{"formula": "Al3P2As", "sg": "P3m1, #156", "xc": "LDA", "formation energy [eV per atom]": -0.56}
{"formula": "Ba3Mn2FeO9", "sg": "P3m1, #156", "xc": "PBEsol", "V/N [Å3/atom]": 11.8}
{"formula": "cubic Laves phase NbCo2", "xc": "r²SCAN+SOC", "DOS within ~0.2 eV of EF [states/eV per atom]": 1.471}
{"formula": "In6GaP7", "sg": "R3, #146", "xc": "HSE06", "calculated band-gap energy [eV]": 1.56}
{"formula": "PdAu2", "sg": "C2/m, #12", "xc": "TPSS", "DOS within ~0.2 eV of EF [states/eV per atom]": 0.359}
{"formula": "SrAu2F12", "sg": "P-4m2, #115", "xc": "r²SCAN+D3(BJ)", "electron effective mass [m₀]": 1.45}
{"formula": "Au3Te6BrCl2", "sg": "P1, #1", "xc": "PET-OMat-S (machine-learned potential)", "V/N [Å3/atom]": 30.8}
{"formula": "CoTeCl", "sg": "P21/m", "xc": "PBEsol+DMFT", "largest long-lived d-shell local moment in the paramagnetic state [Bohr magnetons]": 0.036, "largest unscreened (instantaneous) d-shell local moment [Bohr magnetons]": 1.356}
{"formula": "α-PbO", "sg": "P4/nmm, #129", "case": "-1% uniaxial strain along [100]", "expt.": "unstrained PbO (P4/nmm): smallest direct gap 2.84 eV (300 K, optical absorption)", "xc": "vdW-DF3-opt2", "calculated smallest valence-to-conduction band gap at the same k-point [eV]": 2.250}
{"formula": "Pd5Ag2Te", "sg": "I4mm, #107", "case": "-2.4% uniaxial strain along [001]", "xc": "r2SCAN", "average transverse strain [%]": 1.182}
{"formula": "ordered Ba3Mg0.5Hg0.5", "sg": "I4/mmm, #139", "xc": "r2SCAN", "elastic stiffness c33 [GPa]": 16.98, "elastic stiffness c44 [GPa]": 7.78, "Poisson's ratio (Voigt–Reuss–Hill average)": 0.227, "vL (polycrystal) [km s⁻¹]": 2.291, "speed of sound (shear waves, polycrystal) [km s⁻¹]": 1.361, "elastic Debye temperature θD [K]": 119.8}
{"formula": "MgCd2Hg2Se5", "sg": "I-4m2, #119", "case": "+1.6% biaxial strain in the (001) plane, other dimensions held", "xc": "HSE06", "calculated band-gap energy [eV]": 0.91}